TaZrSe2Te2 (space group P-3m1), at p = 1 GPa / HSE06+D3(BJ) / average volume per atom 23 Å^3/atom
Pb2H3I (space group P-3m1) / LDA / optical reflectance for 589 nm light 39.11 % / index of refraction at 589 nm 4.027 / k (589 nm) 1.087 / index of refraction at 193 nm 0.965 / k (193 nm) 1.607
crystalline borazine (BNH2), at p = 1.5 GPa / rVV10 / electron effective mass 1.37 m_e
Ru2Ge3 (space group R-3c), +1% biaxial strain in the (10-10) plane / GLLB-SC / calculated lowest direct bandgap 0.411 eV; vs lab value: unstrained Ru2Ge3 (tetragonal (high-temperature), P-4c2): band gap = 0.34 eV (high-temperature phase, from resistivity, resistivity vs temperature)
NiPtRhFe (space group Pmmm) / AM05 / calculated VBM–CBM gap 0.0 eV
carbon dioxide (CO2) (space group Pnma), at p = 3 GPa / PET-MAD-S 1.6+D3(BJ) (machine-learned potential) / average volume per atom 12 Å^3/atom; vs lab value: CO2 (Pa-3) at ambient pressure: volume = 14.82 Å³/atom (150 K, diffraction)
SnCdPb6S8 (space group P2/m) / HSEsol / calculated lowest direct bandgap 0.434 eV
MnNb2 (space group I4/mmm) / r2SCAN / stiffness matrix element C13 147.6 GPa / stiffness matrix element C33 307.5 GPa / stiffness matrix element C44 69.88 GPa / Hill-averaged Poisson ratio 0.340 / longitudinal wave speed c_L in a polycrystal 6.002 km/s / polycrystalline transverse sound velocity 2.953 km/s
cerium oxyfluoride (CeOF) (space group P63/mmc) / r2SCAN / formation energy -3.6 eV/atom
BaPtAl2 (space group Cmcm) / PBEsol / average volume per atom 24 Å^3/atom
CdB2O4 (space group I4/m), -3.6% uniaxial strain along [001] / rev-vdW-DF2 / directional harmonic mean hole mass ⟨1/m_h*⟩⁻¹ 1.565 m_e
phi-In2Ag, +1.5% [001] uniaxial strain / HSE06 / calculated VBM–CBM gap 0.0 eV; vs lab value: unstrained In2Ag (C16, I4/mcm): band gap = 0 eV (a metal, no gap)
TiHfS2Se2 (space group P-3m1), biaxial ε_∥ = -0.5%, (0001) plane / LDA / near-Fermi-level density of states (DOS, window half-width ≈ 0.2 eV) 0.239 states/eV per atom
C8H6Se2 (space group P21/c) / HSE06+D3(BJ) / average volume per atom 12 Å^3/atom
GaRe5 (space group Cmmm) / optB88-vdW / formation energy 0.2 eV/atom
V2Ti2C3 (space group R-3m) / r2SCAN / near-Fermi-level density of states (DOS, window half-width ≈ 0.2 eV) 0.737 states/eV per atom